Computed values

Task: estimate the rev-vdW-DF2 result for Pb2TlF5 in #139.
Answer: elastic stiffness c33 32.40 GPa, elastic stiffness c44 6.39 GPa and ν_VRH 0.305

Task: estimate the r2SCAN result for InSc2Se in #194.
Answer: elastic stiffness c33 127.7 GPa, elastic stiffness c44 61.53 GPa, ν_VRH 0.256, longitudinal wave velocity of the polycrystalline aggregate 5.029 km/s, vt (polycrystal) 2.879 km/s and Debye characteristic temperature from elastic data 336.9 K

Q: What does r2SCAN give for Ga2IrSc5 in #139?
A: The elastic stiffness c33 is 119.6 GPa, the elastic stiffness c44 is 62.03 GPa, the ν_VRH is 0.338, the longitudinal wave velocity of the polycrystalline aggregate is 4.811 km/s, the vt (polycrystal) is 2.379 km/s and the Debye characteristic temperature from elastic data is 297.5 K.

Q: What does HSE06 give for MgGeTeO6 in P312?
A: The elastic stiffness c33 is 172.4 GPa, the elastic stiffness c44 is 56.36 GPa, the ν_VRH is 0.263, the longitudinal wave velocity of the polycrystalline aggregate is 6.644 km/s, the vt (polycrystal) is 3.768 km/s and the Debye characteristic temperature from elastic data is 564.7 K.

Q: What does vdW-DF2 give for TiGeO4 in I-4?
A: The elastic stiffness c33 is 39.01 GPa, the elastic stiffness c44 is 5.67 GPa, the ν_VRH is 0.152, the longitudinal wave velocity of the polycrystalline aggregate is 3.138 km/s, the vt (polycrystal) is 2.010 km/s and the Debye characteristic temperature from elastic data is 238.8 K.

Q: What does r2SCAN give for Ti4W5 in I4/mmm?
A: The elastic stiffness c33 is 327.2 GPa, the elastic stiffness c44 is 48.87 GPa, the ν_VRH is 0.363, the longitudinal wave velocity of the polycrystalline aggregate is 4.719 km/s, the vt (polycrystal) is 2.190 km/s and the Debye characteristic temperature from elastic data is 290.6 K.

Q: What does r2SCAN+D3(BJ) give for CH4N2Se in #129?
A: The elastic stiffness c33 is 59.06 GPa, the elastic stiffness c44 is 7.35 GPa and the ν_VRH is 0.317.

Q: What does LDA give for CoCN2 in #194?
A: The elastic stiffness c33 is 636.2 GPa, the elastic stiffness c44 is 63.36 GPa, the ν_VRH is 0.335, the longitudinal wave velocity of the polycrystalline aggregate is 7.935 km/s, the vt (polycrystal) is 3.954 km/s and the Debye characteristic temperature from elastic data is 652.1 K.

Q: What does PBEsol give for Sc2YAs3 in #139 (keeping the YSc2Sb3 lattice)?
A: The elastic stiffness c33 is 67.35 GPa, the elastic stiffness c44 is 36.21 GPa, the ν_VRH is 0.135, the longitudinal wave velocity of the polycrystalline aggregate is 4.228 km/s, the vt (polycrystal) is 2.747 km/s and the Debye characteristic temperature from elastic data is 302.9 K.

Q: What does PBEsol give for LiSrAs in #194?
A: The elastic stiffness c33 is 64.46 GPa, the elastic stiffness c44 is 37.24 GPa, the ν_VRH is 0.175, the longitudinal wave velocity of the polycrystalline aggregate is 4.723 km/s, the vt (polycrystal) is 2.966 km/s and the Debye characteristic temperature from elastic data is 341.2 K.

Task: estimate the LDA+SOC result for A-type Y2O3 in #164.
Answer: elastic stiffness c33 192.7 GPa, elastic stiffness c44 95.36 GPa, ν_VRH 0.341, longitudinal wave velocity of the polycrystalline aggregate 6.426 km/s, vt (polycrystal) 3.160 km/s and Debye characteristic temperature from elastic data 450.6 K
In the lab, Y2O3 (Ia-3) shows a Poisson's ratio of 0.295 (293 K), a longitudinal speed of sound of 6.931 km/s (polycrystal, 99.7% dense, ultrasonic) and a transverse speed of sound of 3.712 km/s (polycrystal, 99.7% dense, ultrasonic). In the lab, Y2O3 (cubic, Ia-3) shows a Debye temperature of 465 K (single crystal).

Q: What does r2SCAN give for Li4Au in #87?
A: The elastic stiffness c33 is 45.54 GPa, the elastic stiffness c44 is 17.43 GPa, the ν_VRH is 0.324, the longitudinal wave velocity of the polycrystalline aggregate is 3.139 km/s, the vt (polycrystal) is 1.600 km/s and the Debye characteristic temperature from elastic data is 211.9 K.